When ordered Mg0.5Hg0.5Te (R3m, #160) is calculated with DFT (PBEsol), the formation energy per atom is -0.47 eV atom⁻¹.
We ran DFT (PBE) on anatase-type ZrO2 (I41/amd) and found that its formation energy per atom is -3.45 eV atom⁻¹. As measured, ZrO2 (phase not stated) has a formation enthalpy of -258.2 kcal/mol (298 K).
When Mn3Co3AsP2 (P-6, #174) is calculated with PET-OMat-S (machine-learned potential), the formation energy per atom is -0.52 eV atom⁻¹.
When BaPbZr2O6 (Amm2, #38) is calculated with DFT-LDA, the formation energy per atom is -3.23 eV atom⁻¹.
When Sb2S3 (R-3m, #166) is calculated with PET-MAD-S 1.6+D3(BJ) (machine-learned potential), the formation energy per atom is -0.32 eV atom⁻¹. Experimentally, Sb2S3 (Pnma) has a formation enthalpy of -151.7 kJ/mol (298 K, EMF of concentration cells).
When ordered InP0.5As0.25Sb0.25 (Pmm2, #25) is calculated with DFT (PBEsol), the formation energy per atom is -0.14 eV atom⁻¹.
We ran r2SCAN meta-GGA on HfTi2C3 (I4/mmm, #139) and found that its formation energy per atom is -1.04 eV atom⁻¹.
When Ca3Hg2 (P4/mbm, #127) is calculated with DFT (PBE), the formation energy per atom is -0.48 eV atom⁻¹. In experiments on it, the formation enthalpy is -239 kJ/mol (298 K, Knudsen effusion mass spectrometry).
When LuBiTa2Se8 (Cm, #8) is calculated with DFT (PBE), the formation energy per atom is -0.67 eV atom⁻¹.
We ran WC on TiHfMoSi6 (P2, #3) and found that its formation energy per atom is -0.59 eV atom⁻¹.
When Eu2Sc2CAs2 (P-6m2, #187) is calculated with SevenNet-l3i5 (machine-learned potential), the formation energy per atom is -0.66 eV atom⁻¹.
When Be6GdAu3Al (R-3c, #167) is calculated with PBE+U, the formation energy per atom is -0.14 eV atom⁻¹.